Computed values

When Sn substituting for Si (site 4 of 4) in Hf2TiMoSi4 [Pm] (1 in 16) is calculated with DFT (PBE), the near-Fermi-level density of states (DOS, window half-width ≈ 0.4 eV) is 0.560 states/eV per atom. We ran r2SCAN meta-GGA on the (110) surface of NbC [F-43m] (5.1 Å film) and found that its electron work function is 3.84 eV. When NbC (Fm-3m) is measured, the work function is 4.1 eV. When Sn substituting for Ga (site 2 of 3) in Ga3Al5As8 [P3m1] (1 in 9) is calculated with MS2 (remark: doubtful), the theoretical largest E_g near the Fermi energy is 0.867 eV. When the (100) surface of HfTiO4 [C2/m] (12.1 Å film) is calculated with HSE06 hybrid DFT, the electron affinity is 3.74 eV.